Simulation summary

VSnS4 [C2/m, #12], 2D sheet, layer count 1 by PBE+D3(BJ) → mean density of states in a window of roughly ±0.2 eV centred on EF 0.446 states/eV per atom, degree of spin polarisation around EF 70.28 %, largest local spin magnetic moment μ_spin 0.825 μB
α-GeSe [Pnma, #62], 2D sheet, 2 ML by HSE06@PBE → theoretical band gap Eg 1.41 eV; vs experiment: GeSe (Pnma): band gap = 1.26 eV (nanostructure, 4 layers, diffuse reflectance)
SnGe2 [P3m1, #156], V_Sn^× (site 2 of 2), 24-atom supercell by DFT (PBE) → mean density of states in a window of roughly ±0.4 eV centred on EF 0.286 states/eV per atom
InAl3AsPSb2 [Cm, #8] by AM05 → cell volume per atom 26.6 Å3/atom
2H-SnS2, 2D sheet, layer count 1 by r2SCAN+rVV10 → theoretical direct gap Eg,dir 2.156 eV; vs experiment: bulk SnS2 (P-3m1): smallest direct gap = 2.88 eV (optical measurement)
PtSnSe [P213, #198] by DFT (PBEsol) (remark: doubtful: it includes the strain energy of another functional's geometry) → formation energy per atom -0.59 eV/atom
SrCaCd4Sb4 [C2/m, #12] by AM05 → cell volume per atom 28.6 Å3/atom
Li4Zn2SiGeO8 [Pm, #6] by DFT (PBEsol) → theoretical band gap Eg 3.46 eV
SrCO3 [Pnma, #62] by PBE0@PBE → theoretical band gap Eg 7.20 eV
RbMoRuAs2 [I-4m2, #119], (1 0 0) surface plane, thickness t = 3.9 Å by DFT (PBEsol) → work function 4.12 eV
Ge4SnSiN8 [R3m, #160] by DFT-LDA → cell volume per atom 9.9 Å3/atom
CsSc3Au2Te6 [C2/m, #12], (1 1 0) surface plane, thickness t = 8.0 Å by DFT-LDA → theoretical direct gap Eg,dir 0.782 eV
cotunnite-type CaH2 [Pnma, #62], (0 1 0) surface plane, thickness t = 7.1 Å by HSE06 hybrid DFT (remark: doubtful: the step to a band edge, which was taken from another method's bands, may not hold here) → theoretical direct gap Eg,dir 3.986 eV
orthorhombic MnP [Pnma], (001) surface, 8.8 Å film by DFT (PBE) → work function 4.94 eV
PbZnSSe [P63mc, #186], (10-10) surface plane, thickness t = 6.8 Å by r2SCAN meta-GGA → average distance from each atom to its closest neighbor 2.494 Å, film thickness (nucleus to nucleus) 8.145 Å, shortest nearest-neighbor distance 2.285 Å
TiO2(B) [C2/m], (001) surface, 12.7 Å film by DFT-LDA → EA 4.91 eV; vs experiment: TiO2 (rutile, P42/mnm): electron affinity = 4 eV (single crystal, vacuum-reduced n-type, derived using Au work function 4.9 eV, Au Schottky barrier height)
2H-PbI2 by PBE+D3(BJ) → theoretical band gap Eg 2.18 eV; vs experiment: band gap = 2.3 eV (hexagonal, 300 K, direct)
BaFe2Se3 [Pnma, #62], (0 0 1) surface plane, thickness t = 4.5 Å by DFT (PBEsol) (remark: not the ground state) → largest local spin magnetic moment μ_spin 3.056 μB
HfSiC2 [R3m, #160], Ga_Si, substituted fraction x = 1/7 by r2SCAN meta-GGA → ΔE_sub 1.61 eV
SrCd2P2, (0001) slab, film thickness ~15 Å, plane indexed on the ordered lattice by DFT (PBEsol) → ionization potential 4.28 eV
TiPtSi2, (010) slab, film thickness ~11 Å, plane indexed on the ordered lattice by DFT (PBEsol) → unit-cell edge length a 4.021 Å, b-axis lattice constant 5.068 Å, average distance from each atom to its closest neighbor 2.496 Å, vertical height h between the lowest and highest atoms 9.741 Å
FeB-type HfSi, (1 0 0) surface plane, thickness t = 3.4 Å by PET-MAD-S 1.6 (machine-learned potential) → γ_surf 2.58 J/m^2
Al3InGaP3As2 [Pm, #6] by MACE-MPA-0 (machine-learned potential) → G_Hill 37.26 GPa, isotropic Young's modulus in the Voigt–Reuss–Hill (VRH) scheme 97.12 GPa, ω_max(Γ) of the simulation cell 428.6 cm-1, excess enthalpy over a mechanical mixture of R3m In4GaP3As2 and R3m Al4GaP3As2 10.57 meV atom⁻¹, ν (Hill average) 0.303, empirical Vickers hardness estimate 5.627 GPa
Li3Co2VO6 [C2/m], neutral Li vacancy (site 2 of 2), 24-atom cell by DFT (PBEsol) → average outward breathing displacement of the defect's nearest neighbours 0.041 Å, maximum change in position of a host atom 0.093 Å
Pt3ZnS4O2 [Amm2, #38] by r2SCAN meta-GGA → theoretical band gap Eg 0.00 eV
YScN2 [C2/m, #12], Ti_Y, Ti doping level: 25% by DFT (PBE) → unit-cell edge length a 10.84 Å, b-axis lattice constant 3.274 Å, lattice parameter c 5.691 Å, ⟨d⟩ from the doped site to its 6 NNs 2.233 Å, lattice volume change on a per-atom basis -5.519 %
stishovite (SiO2), (1 1 0) surface plane, thickness t = 11.9 Å by DFT (PBEsol) → ionization potential 7.99 eV; vs experiment: SiO2 (amorphous): ionisation energy = 9.4 eV
YScGaN3 [P3m1, #156], Ge_N (next to 3 Ga and 3 Sc), substituted fraction x = 1/12 by DFT-LDA → theoretical widest band gap in the vicinity of the Fermi level 0.207 eV, theoretical E_LUMO − E_HOMO 0.000 eV
Cs2PtF6 [Fm-3m, #225], V_Pt^×, 36-atom supercell by DFT (PBEsol) → average outward breathing displacement of the defect's nearest neighbours -0.062 Å, maximum change in position of a host atom 1.526 Å
MnPSe3 [R-3] by RPBE (remark: not the ground state) → total magnetic moment per atom 0.92 Bohr magnetons per atom
TiSnS2Te2 [P3m1, #156] by PBE+D3(BJ) (remark: doubtful) → mean density of states in a window of roughly ±0.4 eV centred on EF 0.532 states/eV per atom
WMoSeTe3 [C2/m, #12], 2D sheet, 2 ML by HSE06@PBE → theoretical direct gap Eg,dir 1.617 eV